When K2CaSnO4 in No. 10 is calculated with hybrid DFT (HSE06), the computed widest gap near the Fermi level is 3.701 eV and the computed gap between filled and empty levels is 3.701 eV.

When a (010) slab of Cd2HgTe3 in No. 31 (13.8 Å thick film) is calculated with sX-LDA, the computed band gap is 1.5 eV.

We ran hybrid DFT (HSE06) on the (010) surface of RhNbO4 in P2/c (5.7 Å film) and found that its electron affinity is 5.3 eV.

We ran DFT-PBEsol on Bi2O2Se in No. 15 and found that its mean electron mass is 0.27 m_e. In the lab, Bi2O2Se (tetragonal anti-ThCr2Si2 type, I4/mmm) shows an electron mass of 0.17 m_e (single crystal, in the basal plane, Shubnikov-de Haas).

When a neutral P vacancy (site 2 of 2) in MgMn2P2O8F2 in P1 (30-atom cell, from the pure elements) is calculated with DFT-PBEsol (remark: doubtful: the cell isn't fully relaxed), the defect formation energy is 9.2 eV.

We ran DFT (r2SCAN) on Ti2Co in No. 140 and found that its volume is 15 Å³/atom. As measured, Ti2Co (Fd-3m) has a volume of 12.70 Å³/atom (diffraction).

We ran MVS on the point defect V_Sb^0 (next to 1 Al and 3 Ga) in ordered Ga0.75Al0.25P0.5Sb0.5 in No. 6 (32-atom supercell) and found that its net spin moment of the cell is 0.996 μB and its largest spin moment on one atom is 0.224 μB.

When Au3Cu2 in No. 69 is calculated with hybrid DFT (HSE06), the computed band gap is 0.0 eV.